DFT results

With PET-OMat-S (machine-learned potential), we obtain for NaAgCl2 (space group P-3m1) a compression modulus of 31 GPa.

With PBEsol, we obtain for TiMo (space group Pm-3m) a compression modulus of 187 GPa.

Calculations on the zirconium tin sulfide ZrSn3S8 (space group R-3m) with PET-OMAD-S (machine-learned potential) yield a compression modulus of 41 GPa.

Calculations on L10 CoPt (space group P4/mmm) with PBEsol yield a compression modulus of 253 GPa.

Calculations on NaCl-type LuTe with PBEsol yield a compression modulus of 75 GPa.

Calculations on ordered Cd0.2Hg0.8S0.8Te0.2 (space group R3m) with MACE-MPA-0 (machine-learned potential) yield a compression modulus of 43 GPa.

With PBE, we obtain for NbP (space group Fm-3m) a compression modulus of 170 GPa. As measured, NbP (I41md) has a bulk modulus of 207 GPa (synchrotron XRD in a diamond anvil cell).

With SevenNet-0+D3(BJ) (machine-learned potential), we obtain for LaScSb2O6 (space group R3m) a compression modulus of 60 GPa.

Calculations on ordered In0.375Al0.625P (space group Cm) with PET-OMat-S (machine-learned potential) yield a compression modulus of 73 GPa.

Calculations on ordered ReS1.5Se0.5 (space group P3m1) with LDA yield a compression modulus of 57 GPa.

With PET-OMat-S (machine-learned potential), we obtain for B1 CsCl a compression modulus of 13 GPa. Measurements on CsCl (cubic, Pm-3m) find a bulk modulus of 18 GPa (polycrystal, 293 K).

With MACE-MPA-0 (machine-learned potential), we obtain for bcc Na a compression modulus of 7 GPa. In experiments on it, the bulk modulus is 6.6 GPa (single crystal, 299 K, from single-crystal elastic constants).

With PBEsol, we obtain for ordered Sc0.5In0.5N (space group R-3m) a compression modulus of 196 GPa.

With Stillinger-Weber (force field), we obtain for ordered Hg0.25Zn0.75Te (space group Cm) a compression modulus of 53 GPa.

Calculations on Ir2RhAl3 (space group P4/mmm) with PET-OMat-S (machine-learned potential) yield a compression modulus of 214 GPa.

With r²SCAN+rVV10, we obtain for zinc blende YN a compression modulus of 120 GPa.

Calculations on SbZn3 (space group Pm-3m) with PET-OMAD-S (machine-learned potential) yield a compression modulus of 85 GPa.

With SevenNet-l3i5 (machine-learned potential), we obtain for SnZrSe3 (space group R3m) a compression modulus of 47 GPa.

Calculations on the barium lead niobium oxide Ba2PbNbO6 (space group P4/mmm) with MACE-MPA-0 (machine-learned potential) yield a compression modulus of 113 GPa.

Calculations on rock salt GaP with PBE yield a compression modulus of 80 GPa. Measurements on GaP (zinc blende, F-43m) find a bulk modulus of 87.5 GPa (single crystal, single-crystal XRD in diamond anvil cell).

With GFN1-xTB (tight binding), we obtain for ordered Si0.5Ge0.5 (space group R-3m) (on the lattice of SiSn) a compression modulus of 57 GPa.

With PET-MAD-S 1.6+D3(BJ) (machine-learned potential), we obtain for Ta2Nb4AsP5 (space group Imm2) a compression modulus of 170 GPa.

Calculations on TaAl12 intermetallic (space group Im-3) with SevenNet-0 (machine-learned potential) yield a compression modulus of 86 GPa.

Calculations on ZrTiN2Cl2 (space group Pmm2) with PET-OMAD-S+D3(BJ) (machine-learned potential) yield a compression modulus of 53 GPa.

With SevenNet-0+D3(BJ) (machine-learned potential), we obtain for the lithium bismuth oxide LiBiO3 (space group R-3) a compression modulus of 71 GPa.

With r2SCAN, we obtain for the cesium bromide CsBr (space group Pm-3m) (on the lattice of TlBr) a compression modulus of 46 GPa. In experiments on unstrained CsBr (phase not stated), the bulk modulus is 15.8 GPa (298 K, adiabatic, from single-crystal elastic constants, ultrasonic).

Calculations on ordered Ge0.75Si0.25 (space group P-4m2) with GFN1-xTB (tight binding) yield a compression modulus of 72 GPa.

Calculations on the indium copper antimonide InCu2Sb (space group P-6m2) with SevenNet-0 (machine-learned potential) yield a compression modulus of 75 GPa.

With MACE-MPA-0 (machine-learned potential), we obtain for L12 Fe3Pt (space group Pm-3m) a compression modulus of 168 GPa.

Calculations on the magnesium copper oxide Mg3Cu5O8 (space group Pm) with SevenNet-0 (machine-learned potential) yield a compression modulus of 114 GPa.

Calculations on ordered Ga0.25In0.75N (space group P-43m) with PET-OMAD-S (machine-learned potential) yield a compression modulus of 141 GPa.

With CHGNet 0.3.0 (machine-learned potential), we obtain for the copper titanium oxide CuTiO2 (space group R-3m) a compression modulus of 148 GPa.